First-principles data

At the PET-MAD-S 1.6 (machine-learned potential) level, Si2GeSn (Pmm2) (ε_biax = +1% in the (001) plane) shows a strain energy E_s of 1.657 meV atom⁻¹ and a mean in-plane normal stress in the tension-positive convention of 1.085 GPa.
At the PBE level, NaFeMnO4 (Imma) (ε_[001] = +0.75%, uniaxial) shows a first-shell Na bond distance (max.) of 2.176 Å and an average lateral strain of -0.315 %.
At the rev-vdW-DF2 level, NaAgCl2 (P4/mmm) shows a volume of 21.6 Å³ per atom.
According to rev-vdW-DF2, CdZnO2 (Pmmm) has a volume of 12.4 Å³ per atom.
According to SevenNet-0 (machine-learned potential), CaSnS2 (R-3m) has an elastic stiffness constant C44 of 31.84 GPa.
According to PET-OMat-S (machine-learned potential), Al4PAs2Sb (Pmm2) (remark: without LO-TO splitting) has a top zone-centre optical mode of 406 cm⁻¹.
According to MACE-MPA-0+D3(BJ) (machine-learned potential), CuAu-ordered GaAlN2 (P-4m2) has a heat of formation of -1.08 eV/atom.
According to rev-vdW-DF2, LaZn3Si2 (P6/mmm) (started as P63/m) has a density of states N(E) averaged over approximately E_F ± 0.4 eV of 0.468 states/eV per atom.
According to LDA, ZrMoC2 (R-3m) (at p = 9 GPa) has a volume of 10.8 Å³ per atom.
At the LAK level, TaRu2Al (P4/mmm) (strained +2.25% in shear between [100] and [001]) shows a calculated E_gap of 0.00 eV.
Experiment gives ZrO2 (Fm-3m) a volume of 11.34 Å³/atom (diffraction). According to r2SCAN, fluorite zirconium(IV) oxide has a volume of 11.0 Å³ per atom.
According to BLYP, Zr3Si3N8 (R-3m) has a heat of formation of -0.88 eV/atom.
According to PBEsol, Rb2MgZnF6 (P4/mmm) (+0.75% biaxial strain in the (001) plane) has a strain component in the direction normal to (001) of -0.573 %.
In the lab, TiO2 (I41/amd) shows a bulk modulus of 179 GPa (anatase, K' refined as 4.5, high-pressure X-ray diffraction). According to GFN1-xTB (tight binding), anatase titanium(IV) oxide has a compression modulus of 126 GPa.
At the RPBE level, LiTa2O5 (Cmcm) shows a density of states N(E) averaged over approximately E_F ± 0.4 eV of 0.099 states/eV per atom.
According to PBE, Co3IrSi8 (Cmmm) (at p = 4 GPa) has a volume of 13.2 Å³ per atom.
According to PBE, InAlSb2 (P-4m2) (ε_biax = -1% in the (110) plane) has a conduction-band effective mass of 0.04 m_e.
At the RPBE level, a 2D form of ReSTe (keeping the NbSTe lattice) shows a density of states N(E) averaged over approximately E_F ± 0.2 eV of 0.754 states/eV per atom.
At the PBEsol level, ZrTiCu2 (P4mm) ((001) plane strained biaxially by +1%, remaining dimensions unchanged) shows an average distance from each atom to its closest neighbor of 2.683 Å, a smallest first-neighbour distance of copper of 2.602 Å and a first-shell Cu bond distance (max.) of 3.232 Å.
According to r2SCAN, Si2GeO6 (C2) (+1% uniaxial strain along [010], other dimensions held) has a calculated E_gap of 5.29 eV.
At the PET-OMat-S (machine-learned potential) level, Hf3Nb2N5 (R-3m) shows a heat of formation of -1.46 eV/atom.
At the PBE+D3(BJ) level, α-trilithium hexahydroaluminate (uniaxial strain ∥ [0001]: +3%, transverse dimensions constant) shows a calculated E_gap of 3.51 eV.
According to WC, Sc3C2I (P-3m1) has a calculated E_gap of 0.16 eV.
According to LDA, Ti6CN5 (P2/m) has a density of states N(E) averaged over approximately E_F ± 0.4 eV of 0.393 states/eV per atom.
Experimentally, CuAlO2 (delafossite, R-3m) has a highest zone-centre phonon of 767 cm⁻¹ (powder, Raman spectroscopy). According to rigid-ion Morse (force field), 2H-copper aluminum dioxide (P63/mmc) (remark: without LO-TO splitting) has a top zone-centre optical mode of 979 cm⁻¹.
According to PBEsol, AuAgAl4 (Cccm) (on the lattice of AuCuAl4) has an average distance from each atom to its closest neighbor of 2.563 Å and an avg. NN distance at the Ag site (10 neighbors) of 2.636 Å.
At the PBEsol level, AgAsS2 (R-3) (ε_biax = -1% in the (0001) plane) shows a strain component in the direction normal to (0001) of 2.036 %.
According to revTPSS, Nd2AlGaO6 (R-3) ((0001) plane strained biaxially by +3%, remaining dimensions unchanged) has a calculated E_gap of 0.00 eV.
At the PET-OMAD-S (machine-learned potential) level, In3Ga2AlP6 (Cm) (+2.25% biaxial strain in the (001) plane) shows a volume of 23.2 Å³ per atom.
According to LDA, Fe3CuZn4 (Im-3m) (remark: not the ground state) has a magnetization M of 0.00 μ_B/atom.
According to PBE+U, KCrVO4 (Pmmn) has a magnetization M of 0.00 μ_B/atom.
At the PBE level, Ga3Al3NSb5 (Pmm2) shows a density of states N(E) averaged over approximately E_F ± 0.4 eV of 0.146 states/eV per atom.